optB86b-vdW run on rutile-type OsO2 finished: volume per atom = 10.8 Å³/atom; vs experiment: volume = 10.75 Å³/atom (diffraction)
PET-OMat-S (machine-learned potential) run on Ca2YN2 (C2/m) finished: volume per atom = 20.2 Å³/atom
PBEsol run on AgZn3InS5 (P1), at 1 GPa finished: volume per atom = 20.7 Å³/atom
PET-OMat-S+D3(BJ) (machine-learned potential) run on Zn2SSe (P3m1) finished: volume per atom = 21.1 Å³/atom
AM05 run on ordered Zr0.5Ti0.5Fe2 (F-43m) (remark: doubtful) finished: volume per atom = 13.0 Å³/atom
SCAN+rVV10 run on Sn2PtSe6 (P-3m1) finished: volume per atom = 24.6 Å³/atom
PET-MAD-S 1.6 (machine-learned potential) run on BaInAlTe4 (P4/nbm) finished: volume per atom = 38.0 Å³/atom
PET-OMat-S (machine-learned potential) run on BeTe (F-43m) finished: volume per atom = 22.7 Å³/atom
rVV10 run on Zr3SSeTe4 (P3m1), -1% biaxial strain in the (0001) plane finished: volume per atom = 28.7 Å³/atom
HSE06 run on HfRuSn (F-43m) finished: volume per atom = 20.9 Å³/atom
HSE06 run on Pb5HgS6 (P-3m1) finished: volume per atom = 25.5 Å³/atom
r2SCAN run on Pt2CuAl3 (P-3m1) finished: volume per atom = 13.9 Å³/atom
PET-OMat-S+D3(BJ) (machine-learned potential) run on lime (CaO) finished: volume per atom = 13.8 Å³/atom; vs experiment: volume = 13.92 Å³/atom (300 K, diffraction)
MACE-MPA-0 (machine-learned potential) run on L10 FePt (P4/mmm) finished: volume per atom = 14.1 Å³/atom; vs experiment: volume = 13.80 Å³/atom (diffraction)
PET-MAD-S 1.6 (machine-learned potential) run on ordered Cd0.8Hg0.2S0.8Se0.2 (R3m) finished: volume per atom = 26.2 Å³/atom
PET-MAD-S 1.6 (machine-learned potential) run on Cd2OSe (P3m1), at 1 GPa finished: volume per atom = 21.4 Å³/atom
PBEsol run on PdIn2 (Fm-3m) finished: volume per atom = 21.4 Å³/atom
mBEEF run on Co2PdAl3 (P4/mmm) finished: volume per atom = 12.1 Å³/atom
LDA run on VRuIrGa (F-43m) finished: volume per atom = 13.1 Å³/atom
PBEsol run on Y2CoRu3P4 (C222), under biaxial strain of -1% in the (001) plane finished: volume per atom = 14.6 Å³/atom
rVV10 run on Al2HfN2 (R-3m) finished: volume per atom = 11.7 Å³/atom
r2SCAN run on Ag2AlBSe4 (I-4) finished: volume per atom = 21.8 Å³/atom
r2SCAN+SOC run on TaPt2 (Immm) finished: volume per atom = 15.8 Å³/atom; vs experiment: TaPt2 (Cmcm): volume = 15.90 Å³/atom (diffraction)
HISS run on La2GaNiO6 (R-3) finished: volume per atom = 11.4 Å³/atom
GAM run on Ag4TiTe4 (I-42m) finished: volume per atom = 32.9 Å³/atom
MACE-MPA-0+D3(BJ) (machine-learned potential) run on AcInSe2 (P2_1/m) finished: volume per atom = 27.8 Å³/atom
LDA run on CuAg2C3N3S3 (Cm) finished: volume per atom = 18.9 Å³/atom
OFR2 run on RbCuSe (P6_3/mmc) finished: volume per atom = 25.4 Å³/atom
PBEsol run on WMoSn (I4/mmm), at 1.5 GPa finished: volume per atom = 18.2 Å³/atom
PBEsol run on InGa2Ge (R-3m) finished: volume per atom = 20.1 Å³/atom
PET-MAD-S 1.6 (machine-learned potential) run on AuLi4 (I4/mmm) finished: volume per atom = 17.4 Å³/atom
HSE06 run on WAlO4 (Cmmm) finished: volume per atom = 9.8 Å³/atom; vs experiment: WAlO4 (C2/m): volume = 9.78 Å³/atom (diffraction)